First-principles data

With DFT-r2SCAN, we obtain for CeThN2 (space group I41/amd, No. 141) (spin-restricted) a G of 87 GPa and a modulus of elasticity of 222 GPa.
Calculations on Gd2H4Te (space group R-3m, No. 166) with DFT-r2SCAN yield a G of 53.7 GPa and a modulus of elasticity of 130 GPa.
With r2SCAN+rVV10, we obtain for P8Cl (space group C2/m) a G of 20 GPa and a modulus of elasticity of 49.1 GPa.
Calculations on EuZr4S5 (space group R-3m, No. 166) with DFT-r2SCAN yield a G of 49 GPa and a modulus of elasticity of 127 GPa.
Calculations on Pb2WO5 (space group C2/m, No. 12) with DFT-r2SCAN yield a G of 16 GPa and a modulus of elasticity of 42 GPa.
Calculations on Li3Ta2S4Cl (space group R-3m, No. 166) with DFT-r2SCAN yield a G of 54 GPa and a modulus of elasticity of 132 GPa.
In the lab, InP (F-43m) shows a shear modulus of 34.3 GPa (isotropic average of measured elastic constants). In the lab, InP (zincblende, F-43m) shows a Young's modulus of 93.8 GPa (isotropic polycrystal average). With DFT-r2SCAN, we obtain for rock-salt InP a G of 42 GPa and a modulus of elasticity of 109 GPa.
With DFT-r2SCAN, we obtain for BaU2O7 (space group I41/amd) a G of 41 GPa and a modulus of elasticity of 106 GPa.
Calculations on Mg4Ti4B6O5 (space group P-3m1, No. 164) with DFT-PBE yield a G of 150 GPa and a modulus of elasticity of 359 GPa.
With DFT-r2SCAN, we obtain for BaPbV2O6 (space group I4mm, No. 107) a G of 40 GPa and a modulus of elasticity of 100 GPa.
With DFT-r2SCAN, we obtain for Yb3Mg3Al2Sn (space group P-62m, No. 189) a G of 29 GPa and a modulus of elasticity of 71 GPa.
With r2SCAN+U, we obtain for Cu2FeCrO4 (space group R-3m, No. 166) a G of 59 GPa and a modulus of elasticity of 157 GPa.